C2H3AgN6O2 (P21/c): theory against experiment

Volume. Measurements give 10.10 Å³/atom (100 K, diffraction). Calculations give 9.69 Å³/atom with r²SCAN+rVV10.